Calculated properties

Compound & Space group & Case & Method & Remark & Result & measured \\
\hline
Hf1 S2 Se4 Zr2 & P3m1, #156 & -1.5% (0001) biaxial strain & r²SCAN+D3(BJ) & - & wavenumber of the lowest-lying optical phonon at the Brillouin zone centre (negative if imaginary) 20.35 cm^-1 & - \\
InAl3P4 & Amm2 & - & r2SCAN meta-GGA & - & atomic volume 21.7 Å3/atom & - \\
Ag1 Bi1 S1 Te1 & R3m, #160 & - & GLLB-SC & - & calculated smallest direct gap 1.760 eV & - \\
Ba1 In1 Pt1 Zn1 & R3m, #160 & +0.75% strain applied along the [0001] axis & r²SCAN+SOC & - & calculated band gap 0.00 eV & - \\
B2 C1 La1 Ni2 & I4/mmm, #139 & with the lattice vectors of LaIr2B2C & DFT (PBEsol) & - & wavenumber of the lowest-lying optical phonon at the Brillouin zone centre (negative if imaginary) 115.0 cm^-1 & - \\
scheelite LuVO4 & - & - & optPBE-vdW & - & atomic volume 11.7 Å3/atom & LuVO4 (I41/amd): volume 12.80 Å³/atom (298 K, diffraction) \\
MgAl2Te4 & I422 & - & DFT (PBEsol) & - & enthalpy of formation -0.39 eV per atom & - \\
In2 Se1 & P-3m1, #164 & - & DFT-LDA & without LO-TO splitting & top zone-centre optical mode 138 cm^-1 & - \\
Ag1 C2 N3 & Pnma, #62 & -3% strain applied along the [001] axis & GW (G0W0 from PBE) & - & calculated band gap 5.55 eV & - \\
HgZn2S3 & R3m & - & PET-OMat-S+D3(BJ) (machine-learned potential) & - & modulus of rigidity (Hill average) 26.08 GPa; aggregate Young's modulus Y (VRH) 69.39 GPa; second-order elastic constant C11 99.44 GPa; second-order elastic constant C12 50.32 GPa; second-order elastic constant C13 46.69 GPa; second-order elastic constant C33 130.0 GPa & - \\
zinc-blende InBi & - & - & r2SCAN meta-GGA & - & highest Γ-point phonon frequency of the simulation cell 141.6 cm^-1 & - \\
Sc2TiGaO & P4/mmm & - & r2SCAN meta-GGA & - & atomic volume 15.6 Å3/atom & - \\
As1 Fe1 Ga2 S3 & Cm, #8 & - & AM05 & not the ground state & net magnetic moment μ 0.63 μB per atom & - \\
La1 O8 Ta2 Y1 & P2, #3 & - & DD-RSH-CAM & - & calculated band gap 6.82 eV & - \\
Al2 In2 N3 P1 & Cm, #8 & - & DFT (PBEsol) & - & wavenumber of the lowest-lying optical phonon at the Brillouin zone centre (negative if imaginary) 84.54 cm^-1 & - \\
Pd3In & Pm-3m & -0.8% uniaxial strain along [110] & HSEsol & - & calculated band gap 0.00 eV & - \\